Simulation summary

At the DFT-r2SCAN level, WMo₃C₄ [P6₃/mmc, No. 194] ((0001) in-plane biaxial strain of +2.4%, no out-of-plane cell relaxation) shows a density of states within about 0.4 eV of the Fermi level of 0.371 states/eV per atom, an energy relative to the unstrained cell of 27.97 meV/atom and a mean in-plane stress, positive in tension of 16.91 GPa. According to DFT-r2SCAN, 312 MAX phase Ti₃C₂Ge (uniaxial [1-100] strain of -2%) has a density of states within about 0.4 eV of the Fermi level of 0.298 states/eV per atom. At the DFT (LDA) level, Al₄B₂N₃P₃ [P3m1, No. 156] shows a density of states within about 0.4 eV of the Fermi level of 0.186 states/eV per atom. When MgMn6Sn6 (P6/mmm) is measured, the ordered moment is 2.32 μB (powder, for Mn, 2 K, neutron diffraction). At the DFT-r2SCAN level, MgMn₆Sn₆ [P6/mmm, No. 191] shows a density of states within about 0.4 eV of the Fermi level of 0.577 states/eV per atom, a spin polarisation near the Fermi level of -25.05 % and a largest spin moment on one atom of 3.169 μB. At the PBE+D3(BJ) level, ZrPb₃S₄Se₄ [P3m1, No. 156] (at the lattice parameters of ZrSn₃S₄Se₄) shows a density of states within about 0.4 eV of the Fermi level of 0.369 states/eV per atom. According to DFT-r2SCAN, MnFeNi₂ [P4/mmm, No. 123] (-3% isotropic strain within the (001) plane) has a density of states within about 0.4 eV of the Fermi level of 0.615 states/eV per atom and a largest spin moment on one atom of 3.297 μB. Measurements on unstrained PdCo (phase not stated) find an ordered moment of 2 μB (for Co, neutron diffraction). According to DFT-PBEsol, PdCo [R-3m] (-2.25% biaxial strain in the (0001) plane) (remark: not the ground state) has a density of states within about 0.4 eV of the Fermi level of 1.515 states/eV per atom, a largest spin moment on one atom of 1.802 μB, an energy relative to the unstrained cell of 17.62 meV/atom and a mean in-plane stress, positive in tension of -10.23 GPa. According to r2SCAN+rVV10, Co₄GeSi₃ [P2₁, No. 4] (+3.6% [010] uniaxial strain, lateral dimensions fixed) has a density of states within about 0.4 eV of the Fermi level of 0.497 states/eV per atom. According to LAK, W₃NbSe₅Te₃ [P3m1, No. 156] (remark: doubtful) has a density of states within about 0.4 eV of the Fermi level of 0.265 states/eV per atom. At the DFT-PBEsol level, La₅Si₃ [I4/mcm, No. 140] shows a density of states within about 0.4 eV of the Fermi level of 0.949 states/eV per atom. At the rev-vdW-DF2 level, Ti2TaMoSe8 [Pmm2] (+2.4% biaxial strain in the (010) plane, other dimensions held) shows a density of states within about 0.4 eV of the Fermi level of 0.565 states/eV per atom, an energy relative to the unstrained cell of 13.23 meV/atom and a mean in-plane stress, positive in tension of 4.034 GPa. At the DFT (LDA) level, Hf₃ZrTi₂N₆ [P-1, No. 2] (+0.8% isotropic strain within the (001) plane) shows a density of states within about 0.4 eV of the Fermi level of 0.370 states/eV per atom. According to DFT-PBE, Y₂CoGa₈ [P4/mmm, No. 123] has a density of states within about 0.4 eV of the Fermi level of 0.363 states/eV per atom. At the GFN1-xTB (tight binding) level, Nb₂WMoS₈ [Cm, No. 8] ((100) in-plane biaxial strain of -3.6%, no out-of-plane cell relaxation) shows a density of states within about 0.4 eV of the Fermi level of 0.623 states/eV per atom. At the rev-vdW-DF2 level, CuInSiO4 [I212121] (at 3 GPa) shows a density of states within about 0.4 eV of the Fermi level of 0.386 states/eV per atom. According to DFT-PBEsol, La₃TiAl₂O₉ [P4/mmm, No. 123] has a density of states within about 0.4 eV of the Fermi level of 0.195 states/eV per atom, a spin polarisation near the Fermi level of 28.99 % and a largest spin moment on one atom of 0.506 μB. At the revTPSS level, klockmannite CuSe [P63/mmc] shows a density of states within about 0.4 eV of the Fermi level of 0.339 states/eV per atom. According to DFT-PBEsol, HfW2TiO8 [Pmmm] has a density of states within about 0.4 eV of the Fermi level of 0.585 states/eV per atom. At the WC level, Zr₂CN [Fd-3m, No. 227] shows a density of states within about 0.4 eV of the Fermi level of 0.258 states/eV per atom. At the SCAN level, C14 HfAl2 [P63/mmc] (+3% biaxial strain in the (0001) plane) (remark: doubtful: the average over energy may be far from the value at the Fermi level itself, and can even change the other way) shows a density of states within about 0.4 eV of the Fermi level of 0.377 states/eV per atom. At the revTPSS level, MoO₂ [Fd-3m, No. 227] (at the lattice parameters of MnO₂) shows a density of states within about 0.4 eV of the Fermi level of 0.564 states/eV per atom. According to DFT (LDA), CoNiSi₄ [C2/m, No. 12] (-3% isotropic strain within the (010) plane) has a density of states within about 0.4 eV of the Fermi level of 0.177 states/eV per atom, an energy relative to the unstrained cell of 26.91 meV/atom and a mean in-plane stress, positive in tension of -12.44 GPa. At the DFT-r2SCAN level, Ir₅Ni₃Ge₄ [Pmm2, No. 25] shows a density of states within about 0.4 eV of the Fermi level of 0.543 states/eV per atom. According to SCAN, GeSiC2 [P3m1] has a density of states within about 0.4 eV of the Fermi level of 0.161 states/eV per atom. Experimentally, unstrained MnPd (P4/mmm) has an ordered moment of 4.4 μB (for Mn, neutron diffraction). According to DFT-PBE, B2 MnPd (uniaxial [001] strain of +2%) has a density of states within about 0.4 eV of the Fermi level of 0.558 states/eV per atom and a largest spin moment on one atom of 3.767 μB. At the DFT-PBE level, Cd₃Mn₂Te₅ [R-3m, No. 166] (NM calculation) shows a density of states within about 0.4 eV of the Fermi level of 0.842 states/eV per atom. At the DFT-r2SCAN level, K₃W₄O₁₂ [Im-3m, No. 229] (uniaxial [001] strain of -2%) shows a density of states within about 0.4 eV of the Fermi level of 0.171 states/eV per atom. At the DFT (LDA) level, AlB₅N₄P₂ [Amm2, No. 38] shows a density of states within about 0.4 eV of the Fermi level of 0.134 states/eV per atom. According to DFT-PBEsol, Ta2WMoAl12 [Pmmm] (remark: doubtful) has a density of states within about 0.4 eV of the Fermi level of 0.373 states/eV per atom. According to revTPSS, Nb₂Re₂Se₇Te [Pm, No. 6] has a density of states within about 0.4 eV of the Fermi level of 0.517 states/eV per atom. According to GFN1-xTB (tight binding), Chevrel-phase Mo₆PbS₈ ((0001) in-plane biaxial strain of +3%, no out-of-plane cell relaxation) has a density of states within about 0.4 eV of the Fermi level of 0.643 states/eV per atom, an energy relative to the unstrained cell of 17.49 meV/atom and a mean in-plane stress, positive in tension of 4.286 GPa. According to LAK, WMo₂N₃ [P6₃/mmc, No. 194] (at a pressure of 7.5 GPa) has a density of states within about 0.4 eV of the Fermi level of 0.434 states/eV per atom.